DFT results

Calculations on cohenite (Fe3C) with GGA-PBEsol yield a V/N of 9.0 Å³ per atom. In the lab, it shows a volume of 9.69 Å³/atom (260 K, diffraction).